TaNbO5 (space group I4mm) | WC (remark: doubtful) | reciprocal of the direction-averaged inverse hole effective mass: 1.451 m₀
MgZnSn2O6 (space group R3), at 8 GPa | PBEsol | electron band mass: 0.25 m₀
Ga5P2As2Sb (space group Cm) | PET-OMAD-S+D3(BJ) (machine-learned potential) | Hill shear modulus: 37.71 GPa | VRH Young's modulus: 96.18 GPa
ZrMoH (space group Amm2) | revPBE | mean atomic volume: 13.6 Å³/atom
LuTiO3Cl (space group C2/m), (010) biaxial strain, ε = +0.8% | PBE | mean atomic volume: 14.8 Å³/atom
WVC2 (space group Pmm2), (001) biaxial strain, ε = +1% | PBEsol | unit-cell edge length a: 2.788 Å | b-axis lattice constant: 2.883 Å | lattice constant c: 4.899 Å | calculated density: 10.92 g/cc | mean nearest-neighbour (NN) spacing: 2.149 Å | shortest C–neighbor distance in the first coordination shell: 2.142 Å
InCu3O2 (space group R-3m), at 2.5 GPa | PBEsol (remark: without LO-TO splitting) | top zone-centre optical mode: 610 cm⁻¹
CoAgAl2 (space group P4/mmm) | PET-OMat-S (machine-learned potential) | mean atomic volume: 14.1 Å³/atom
NaLiI6O16 (space group P-4) | LDA (remark: doubtful) | electron band mass: 1.24 m₀
WC-type tungsten mononitride, (0001) biaxial strain, ε = -2.25% | PBEsol | N(E) within ~0.2 eV of EF: 0.494 states/eV per atom | mean magnitude of the group velocity on the Fermi surface: 7.438 10⁵ m/s | energy relative to the unstrained structure: 21.55 meV atom⁻¹ | average in-plane stress (σxx + σyy)/2 (tensile > 0): -16.57 GPa
Li8GeO6 (space group R-3) | SevenNet-l3i5+D3(BJ) (machine-learned potential) | Hill shear modulus: 67.25 GPa | VRH Young's modulus: 165.6 GPa | c11: 191.6 GPa | c12: 68.75 GPa | c13: 51.48 GPa | c33: 198.1 GPa
BaFCl (space group P4/nmm) | PBE0 | theoretical minimum direct band gap: 7.551 eV
FeSnS3 (space group R3m) | vdW-DF-C09 (remark: not the ground state) | N(E) within ~0.2 eV of EF: 0.848 states/eV per atom | spin polarization around the Fermi energy: -65.50 % | highest spin moment of any atom: 1.297 Bohr magnetons
Pb2SnI6 (space group P-3m1), (0001) biaxial strain, ε = +1.5% | rVV10 (remark: without LO-TO splitting) | top zone-centre optical mode: 132 cm⁻¹
gallium-II (space group I-43d) | PBE | N(E) within ~0.2 eV of EF: 0.428 states/eV per atom
AgSbO2 (space group P4mm) | HSE06@PBE | theoretical energy gap: 1.69 eV
tungsten ditelluride (space group Pmn2_1), (001) biaxial strain, ε = -1.2% | r2SCAN+D3(BJ) | N(E) within ~0.4 eV of EF: 0.207 states/eV per atom | energy relative to the unstrained structure: 4.267 meV atom⁻¹ | average in-plane stress (σxx + σyy)/2 (tensile > 0): -2.253 GPa
La2RuAlO6 (space group I4/m) | PBE | N(E) within ~0.2 eV of EF: 0.429 states/eV per atom | spin polarization around the Fermi energy: -89.48 % | highest spin moment of any atom: 0.543 Bohr magnetons
GaAl2N3 (space group P3m1) | PBEsol | mean atomic volume: 10.8 Å³/atom
AgCu3O2 (space group R-3m) | PBE | lowest optical phonon frequency at Γ (imaginary shown as negative): 82.05 cm⁻¹
alpha-quartz germania | HSE06 | theoretical minimum direct band gap: 5.351 eV; vs experiment: band gap 6.6 eV (hexagonal, quartz type)
B2AlP2Sb (space group P3m1) | PBE | lowest optical phonon frequency at Γ (imaginary shown as negative): 90.65 cm⁻¹
Hf3S5Se (space group P3m1) | GW (G₀W₀@PBE) | theoretical minimum direct band gap: 2.267 eV; vs experiment: Hf3S5Se (alloy, P-3m1): band gap 1.73 eV (300 K, optical absorption edge)
In6AlAs7 (space group I-4m2), -3% uniaxial strain along [110] | PBEsol | mean transverse strain ε_trans: 1.102 %